With DFT (PBEsol), we obtain for Ti$_3$VCrN$_5$ (space group R3m, No. 160) (biaxial ε$_∥$ = +2%, (0001) plane) a V/N of 9.1 Å^3/atom. With DFT (PBEsol), we obtain for Sc$_4$AgGa$_2$In (space group R$\bar{3}$m, No. 166) a V/N of 19.5 Å^3/atom. Calculations on AgBC$_4$PN$_3$ (space group R3m, No. 160) (uniaxial strain ε = +1.2% along [11$\bar{2}$0]) with DFT (PBEsol) yield a V/N of 20.0 Å^3/atom. With r2SCAN+D3(BJ), we obtain for TaCoSe$_2$ (space group P2$_1$/c, No. 14) (6 GPa) a V/N of 17.4 Å^3/atom. With rMS-RPBEl, we obtain for Ru4Al5Ge (space group Cmmm) a V/N of 13.7 Å^3/atom. Calculations on Fe$_2$CoNi (space group I4/mmm, No. 139) with vdW-DF2 yield a V/N of 12.1 Å^3/atom. Calculations on C7H3F2N (space group P21/m) with HSE06+D3 yield a V/N of 11.7 Å^3/atom. In experiments on C7H3F2N (P21/m), the volume is 11.80 Å³/atom (172 K, diffraction). With WC, we obtain for SrAuBi (space group P$\bar{6}$m2, No. 187) a V/N of 29.9 Å^3/atom. In experiments on SrAuBi (P63/mmc), the volume is 28.80 Å³/atom (diffraction). With DFT (PBEsol), we obtain for IrSiP (space group Pmn2$_1$, No. 31) (biaxial ε$_∥$ = -0.75%, (010) plane) a V/N of 14.8 Å^3/atom. Calculations on Al3PO7 (space group R3m) with DFT (PBEsol) yield a V/N of 10.2 Å^3/atom. Calculations on fcc Ar with rVV10 yield a V/N of 34.1 Å^3/atom. With DFT (r2SCAN), we obtain for ZnCd$_5$Se$_3$Te$_3$ (space group Pm, No. 6) a V/N of 30.9 Å^3/atom.